| Formula | Symmetry | System | observed | Functional | Volume [Å³ per atom] |
|---|---|---|---|---|---|
| PbHgSe₂ | No. 122 | - | - | r2SCAN meta-GGA | 34.5 |
| La₆Sn₃S₂ | No. 139 | - | - | DFT (PBEsol) | 33.1 |
| LuTaSe₄ | No. 13 | external pressure of 0.5 GPa | - | r2SCAN meta-GGA | 24.4 |
| C18H10Cl2 | P-1 | at 2 GPa | C18H10Cl2 (P-1) at ambient pressure: volume = 10.80 Å³/atom (293 K, diffraction) | r2SCAN+D3(BJ)-ATM | 9.3 |
| beta-YSF | - | - | volume = 19.88 Å³/atom (diffraction) | DFT-LDA | 18.8 |
| Sn2PbS3 | I4/mmm | - | - | r2SCAN+rVV10 | 24.9 |
| Na₂GaI₃ | No. 12 | C2/m atomic arrangement | - | HSE06 hybrid DFT | 35.2 |
| Ti₂ZrSe₅Te | No. 156 | - | - | r2SCAN+rVV10 | 24.2 |